Simulation summary

[r2SCAN] tin(IV) sulfide [Fd-3m]: lattice thermal conductivity along the a axis at 300 K from the Boltzmann transport equation with r2SCAN = 6.53 W/mK, lattice thermal conductivity along the b axis at 300 K (BTE, r2SCAN) = 6.53 W/mK, c-axis lattice thermal conductivity at 300 K from the Boltzmann transport equation with r2SCAN = 6.53 W/mK, phonon MFP at 50% of cumulative κL at 300 K from the Boltzmann transport equation with r2SCAN = 108.2 nm, average LTC at 300 K excluding isotope scattering, from r2SCAN Boltzmann transport calculations = 6.66 W/mK, four-phonon scattering fraction for heat-carrying modes at 300 K from the Boltzmann transport equation with r2SCAN = 3.5 %; vs measured: SnS2 (P-3m1): thermal conductivity 3.45 W/(m K) (nanostructure, 16 nm, in the basal plane, 295 K, microfabricated thermoelectric measurement platform)
[r2SCAN] M'-LuTaO4 [P2/c]: lattice thermal conductivity along the a axis at 300 K from the Boltzmann transport equation with r2SCAN = 5.57 W/mK, lattice thermal conductivity along the b axis at 300 K (BTE, r2SCAN) = 2.98 W/mK, c-axis lattice thermal conductivity at 300 K from the Boltzmann transport equation with r2SCAN = 5.83 W/mK, phonon MFP at 50% of cumulative κL at 300 K from the Boltzmann transport equation with r2SCAN = 12.4 nm, average LTC at 300 K excluding isotope scattering, from r2SCAN Boltzmann transport calculations = 4.82 W/mK, four-phonon scattering fraction for heat-carrying modes at 300 K from the Boltzmann transport equation with r2SCAN = 8.0 %
[r2SCAN+rVV10] Zr3AuS [Cmcm] (remark: without scattering by electrons; metallic, and in good metals electrons carry most of the heat; the lattice part leaves out scattering by electrons, so may be too high): lattice thermal conductivity along the a axis at 300 K from the Boltzmann transport equation with r2SCAN = 3.13 W/mK, lattice thermal conductivity along the b axis at 300 K (BTE, r2SCAN) = 1.99 W/mK, c-axis lattice thermal conductivity at 300 K from the Boltzmann transport equation with r2SCAN = 3.79 W/mK, average LTC at 300 K excluding isotope scattering, from r2SCAN Boltzmann transport calculations = 3.12 W/mK, phonon thermal conductivity κph in the direction where it is highest, from the Boltzmann equation with r2SCAN at 300 K = 3.79 W/mK
[r2SCAN] LiGaSi [F-43m]: lattice thermal conductivity along the a axis at 300 K from the Boltzmann transport equation with r2SCAN = 12.06 W/mK, lattice thermal conductivity along the b axis at 300 K (BTE, r2SCAN) = 12.06 W/mK, c-axis lattice thermal conductivity at 300 K from the Boltzmann transport equation with r2SCAN = 12.06 W/mK, phonon MFP at 50% of cumulative κL at 300 K from the Boltzmann transport equation with r2SCAN = 102.5 nm, average LTC at 300 K excluding isotope scattering, from r2SCAN Boltzmann transport calculations = 12.21 W/mK, four-phonon scattering fraction for heat-carrying modes at 300 K from the Boltzmann transport equation with r2SCAN = 5.6 %
[r2SCAN] rutile stannic oxide [P4_2/mnm]: lattice thermal conductivity along the a axis at 300 K from the Boltzmann transport equation with r2SCAN = 39.24 W/mK, lattice thermal conductivity along the b axis at 300 K (BTE, r2SCAN) = 39.24 W/mK, c-axis lattice thermal conductivity at 300 K from the Boltzmann transport equation with r2SCAN = 59.88 W/mK, phonon MFP at 50% of cumulative κL at 300 K from the Boltzmann transport equation with r2SCAN = 79.9 nm, average LTC at 300 K excluding isotope scattering, from r2SCAN Boltzmann transport calculations = 48.75 W/mK, four-phonon scattering fraction for heat-carrying modes at 300 K from the Boltzmann transport equation with r2SCAN = 3.8 %; vs measured: thermal conductivity 55 W/(m K) (rutile, in the basal plane), thermal conductivity 98 W/(m K) (along c, 300 K)
[r2SCAN] cubic aluminium nitride [F-43m]: lattice thermal conductivity along the a axis at 300 K from the Boltzmann transport equation with r2SCAN = 312.83 W/mK, lattice thermal conductivity along the b axis at 300 K (BTE, r2SCAN) = 312.83 W/mK, c-axis lattice thermal conductivity at 300 K from the Boltzmann transport equation with r2SCAN = 312.83 W/mK, phonon MFP at 50% of cumulative κL at 300 K from the Boltzmann transport equation with r2SCAN = 169.9 nm, average LTC at 300 K excluding isotope scattering, from r2SCAN Boltzmann transport calculations = 313.16 W/mK, four-phonon scattering fraction for heat-carrying modes at 300 K from the Boltzmann transport equation with r2SCAN = 2.0 %; vs measured: AlN (phase not stated): thermal conductivity 180 W/(m K) (ceramic, sintered with 8% Y2O3, yttrium aluminate second phase)
[r2SCAN+rVV10] BaCaZnP2 [Cmc2_1]: lattice thermal conductivity along the a axis at 300 K from the Boltzmann transport equation with r2SCAN = 3.87 W/mK, lattice thermal conductivity along the b axis at 300 K (BTE, r2SCAN) = 2.20 W/mK, c-axis lattice thermal conductivity at 300 K from the Boltzmann transport equation with r2SCAN = 2.56 W/mK, phonon MFP at 50% of cumulative κL at 300 K from the Boltzmann transport equation with r2SCAN = 41.0 nm, average LTC at 300 K excluding isotope scattering, from r2SCAN Boltzmann transport calculations = 2.90 W/mK, four-phonon scattering fraction for heat-carrying modes at 300 K from the Boltzmann transport equation with r2SCAN = 5.6 %
[r2SCAN] strontium zincate [Pnma]: lattice thermal conductivity along the a axis at 300 K from the Boltzmann transport equation with r2SCAN = 5.26 W/mK, lattice thermal conductivity along the b axis at 300 K (BTE, r2SCAN) = 6.48 W/mK, c-axis lattice thermal conductivity at 300 K from the Boltzmann transport equation with r2SCAN = 3.89 W/mK, phonon MFP at 50% of cumulative κL at 300 K from the Boltzmann transport equation with r2SCAN = 24.9 nm, average LTC at 300 K excluding isotope scattering, from r2SCAN Boltzmann transport calculations = 5.27 W/mK, four-phonon scattering fraction for heat-carrying modes at 300 K from the Boltzmann transport equation with r2SCAN = 6.0 %
[r2SCAN] ZrIrBi [F-43m]: lattice thermal conductivity along the a axis at 300 K from the Boltzmann transport equation with r2SCAN = 12.53 W/mK, lattice thermal conductivity along the b axis at 300 K (BTE, r2SCAN) = 12.53 W/mK, c-axis lattice thermal conductivity at 300 K from the Boltzmann transport equation with r2SCAN = 12.53 W/mK, phonon MFP at 50% of cumulative κL at 300 K from the Boltzmann transport equation with r2SCAN = 71.7 nm, average LTC at 300 K excluding isotope scattering, from r2SCAN Boltzmann transport calculations = 12.65 W/mK, four-phonon scattering fraction for heat-carrying modes at 300 K from the Boltzmann transport equation with r2SCAN = 3.9 %
[r2SCAN] hexagonal Al4SiC4: lattice thermal conductivity along the a axis at 300 K from the Boltzmann transport equation with r2SCAN = 32.34 W/mK, lattice thermal conductivity along the b axis at 300 K (BTE, r2SCAN) = 32.34 W/mK, c-axis lattice thermal conductivity at 300 K from the Boltzmann transport equation with r2SCAN = 20.25 W/mK, phonon MFP at 50% of cumulative κL at 300 K from the Boltzmann transport equation with r2SCAN = 46.5 nm, average LTC at 300 K excluding isotope scattering, from r2SCAN Boltzmann transport calculations = 28.55 W/mK, four-phonon scattering fraction for heat-carrying modes at 300 K from the Boltzmann transport equation with r2SCAN = 3.0 %
[r2SCAN] zinc-blende BP [F-43m]: lattice thermal conductivity along the a axis at 300 K from the Boltzmann transport equation with r2SCAN = 470.26 W/mK, lattice thermal conductivity along the b axis at 300 K (BTE, r2SCAN) = 470.26 W/mK, c-axis lattice thermal conductivity at 300 K from the Boltzmann transport equation with r2SCAN = 470.26 W/mK, phonon MFP at 50% of cumulative κL at 300 K from the Boltzmann transport equation with r2SCAN = 633.4 nm, average LTC at 300 K excluding isotope scattering, from r2SCAN Boltzmann transport calculations = 523.77 W/mK, four-phonon scattering fraction for heat-carrying modes at 300 K from the Boltzmann transport equation with r2SCAN = 2.0 %; vs measured: thermal conductivity 350 W/(m K) (300 K)
[r2SCAN] cadmium tin diphosphide chalcopyrite: lattice thermal conductivity along the a axis at 300 K from the Boltzmann transport equation with r2SCAN = 16.93 W/mK, lattice thermal conductivity along the b axis at 300 K (BTE, r2SCAN) = 16.93 W/mK, c-axis lattice thermal conductivity at 300 K from the Boltzmann transport equation with r2SCAN = 17.67 W/mK, phonon MFP at 50% of cumulative κL at 300 K from the Boltzmann transport equation with r2SCAN = 338.1 nm, average LTC at 300 K excluding isotope scattering, from r2SCAN Boltzmann transport calculations = 17.93 W/mK, four-phonon scattering fraction for heat-carrying modes at 300 K from the Boltzmann transport equation with r2SCAN = 16.5 %; vs measured: thermal conductivity 14 W/(m K) (chalcopyrite, 300 K)
[r2SCAN+rVV10] RbMg4P3 [R-3m]: lattice thermal conductivity along the a axis at 300 K from the Boltzmann transport equation with r2SCAN = 4.75 W/mK, lattice thermal conductivity along the b axis at 300 K (BTE, r2SCAN) = 4.75 W/mK, c-axis lattice thermal conductivity at 300 K from the Boltzmann transport equation with r2SCAN = 1.76 W/mK, phonon MFP at 50% of cumulative κL at 300 K from the Boltzmann transport equation with r2SCAN = 11.5 nm, average LTC at 300 K excluding isotope scattering, from r2SCAN Boltzmann transport calculations = 3.81 W/mK, four-phonon scattering fraction for heat-carrying modes at 300 K from the Boltzmann transport equation with r2SCAN = 11.5 %
[r2SCAN] olivine-type dicalcium germanate: lattice thermal conductivity along the a axis at 300 K from the Boltzmann transport equation with r2SCAN = 5.12 W/mK, lattice thermal conductivity along the b axis at 300 K (BTE, r2SCAN) = 7.94 W/mK, c-axis lattice thermal conductivity at 300 K from the Boltzmann transport equation with r2SCAN = 8.06 W/mK, phonon MFP at 50% of cumulative κL at 300 K from the Boltzmann transport equation with r2SCAN = 47.9 nm, average LTC at 300 K excluding isotope scattering, from r2SCAN Boltzmann transport calculations = 7.17 W/mK, four-phonon scattering fraction for heat-carrying modes at 300 K from the Boltzmann transport equation with r2SCAN = 3.4 %; vs measured: Ca2GeO4 (cunyite, Pnma): thermal conductivity 0.03 W/(cm K) (298 K, Cr4+-doped laser crystal)
[r2SCAN] ordered AlSb0.125As0.875 [F-43m]: lattice thermal conductivity along the a axis at 300 K from the Boltzmann transport equation with r2SCAN = 57.05 W/mK, lattice thermal conductivity along the b axis at 300 K (BTE, r2SCAN) = 57.05 W/mK, c-axis lattice thermal conductivity at 300 K from the Boltzmann transport equation with r2SCAN = 57.05 W/mK, phonon MFP at 50% of cumulative κL at 300 K from the Boltzmann transport equation with r2SCAN = 413.9 nm, average LTC at 300 K excluding isotope scattering, from r2SCAN Boltzmann transport calculations = 57.69 W/mK, four-phonon scattering fraction for heat-carrying modes at 300 K from the Boltzmann transport equation with r2SCAN = 13.2 %
[r2SCAN] Ca2Ni3O8 [C2/m]: lattice thermal conductivity along the a axis at 300 K from the Boltzmann transport equation with r2SCAN = 14.84 W/mK, lattice thermal conductivity along the b axis at 300 K (BTE, r2SCAN) = 20.66 W/mK, c-axis lattice thermal conductivity at 300 K from the Boltzmann transport equation with r2SCAN = 23.01 W/mK, phonon MFP at 50% of cumulative κL at 300 K from the Boltzmann transport equation with r2SCAN = 71.0 nm, average LTC at 300 K excluding isotope scattering, from r2SCAN Boltzmann transport calculations = 19.80 W/mK, four-phonon scattering fraction for heat-carrying modes at 300 K from the Boltzmann transport equation with r2SCAN = 2.5 %